CaBaZr2O6 (space group P4/mmm) by DFT (PBEsol) → calculated lowest direct band-gap energy E$_{dir}$ 3.473 eV
SnGe$_{3}$HfSiN$_{8}$ (space group Pm), uniaxial strain ε = +1.5% along [100] by MACE-MPA-0 (machine-learned potential) → E$_{strain}$ 0.771 meV atom⁻¹, σ (uniaxial, tension positive) 1.277 GPa
MgCdSc$_{4}$O$_{8}$ (space group F-43m), cell parameters taken from MgCdIn$_{4}$O$_{8}$ by hybrid DFT (HSE06) → calculated bandgap energy 4.90 eV
NiVTe$_{4}$ (space group P2$_{1}$/m), uniaxial strain ε = -1.2% along [010] by DFT (PBEsol) → volume per atom 23.7 A^3/atom
YAgGe (space group P-62m), uniaxial strain ε = -1% along [11-20] by PET-OMat-S (machine-learned potential) → volume per atom 20.9 A^3/atom
Ta$_{2}$NbN$_{3}$ (space group Pmc2$_{1}$), (100) biaxial strain, ε = +0.5% by PET-OMat-S (machine-learned potential) → E$_{strain}$ 1.096 meV atom⁻¹, half-trace of the in-plane stress tensor (compression negative) 3.040 GPa
cryolite-type Na$_{3}$LuF$_{6}$ by DFT (r2SCAN) → volume per atom 13.6 A^3/atom
TiNbO4 (space group I-4m2) by DFT (PBE) → density of states within about 0.2 eV of the Fermi energy 0.566 states/eV per atom, spin polarization near E$_{F}$ 59.05 %, highest spin magnetic moment among all atomic sites 0.355 Bohr magnetons
Ca$_{2}$ZrPbO$_{6}$ (space group P4/mmm) by MACE-MPA-0 (machine-learned potential) → frequency of the lowest Γ-point optical mode (negative values denote imaginary frequencies) -232.2 1/cm
W$_{6}$Cr$_{7}$ (space group R-3m), (0001) biaxial strain, ε = +1.5% by PET-OMat-S (machine-learned potential) → E$_{strain}$ 6.877 meV atom⁻¹, half-trace of the in-plane stress tensor (compression negative) 5.242 GPa
Sb (antimony) (space group Fm-3m) by DFT (PBE) → volume per atom 27.4 A^3/atom; vs observed: volume 24.49 Å³/atom (diffraction)
chalcopyrite lithium indium telluride, (001) biaxial strain, ε = +4.5% by DFT (PBE) → ε$_{zz}$ (z normal to the (001) plane) -5.345 %
CdZnTe$_{2}$ (space group P3m1) by revPBE → calculated bandgap energy 0.99 eV
CoRu$_{2}$ (space group Fm-3m) by optB88-vdW → calculated bandgap energy 0.00 eV
Sb$_{2}$Te$_{3}$ (antimony telluride) (space group C2/m) by hybrid DFT (HSE06) → calculated lowest direct band-gap energy E$_{dir}$ 0.549 eV
Sc2InAlN4 (space group R-3m), +1.2% biaxial strain in the (0001) plane by DFT (PBEsol) → volume per atom 11.0 A^3/atom
Sm$_{3}$Co$_{2}$Si$_{3}$ (space group Cmcm) by DFT (PBE) → a 4.126 Å, b 10.77 Å, c-axis lattice parameter 13.88 Å
Sn$_{6}$SSe$_{3}$Te$_{2}$ (space group C2/m) by r2SCAN+rVV10 → volume per atom 27.9 A^3/atom
Pt3PdSi4 (space group Pm), +2% biaxial strain in the (010) plane, other dimensions held by DFT (PBEsol) (remark: doubtful) → E$_{strain}$ 14.51 meV atom⁻¹
CoCl$_{2}$ (cobalt chloride), sheet by PBE+U → highest spin magnetic moment among all atomic sites 2.680 Bohr magnetons
WSe$_{3}$ (tungsten triselenide) (space group P4/ncc) by optB88-vdW → electron effective mass 0.41 m₀
MoReSn$_{2}$S$_{8}$ (space group P3m1) by PBE+D3(BJ) → a 3.392 Å, c-axis lattice parameter 23.58 Å, mass density 5.484 g/cc, mean nearest-neighbor separation 2.497 Å, shortest Mo–neighbor distance in the first coordination shell 2.459 Å, distance from Mo to its farthest first-shell neighbor 2.462 Å
FeCoPtNi (space group Pmmm) by DFT-LDA → enthalpy of formation -0.11 eV atom⁻¹
Ga$_{2}$NAs (space group P3m1) by PBE+D3 → density of states within about 0.2 eV of the Fermi energy 0.145 states/eV per atom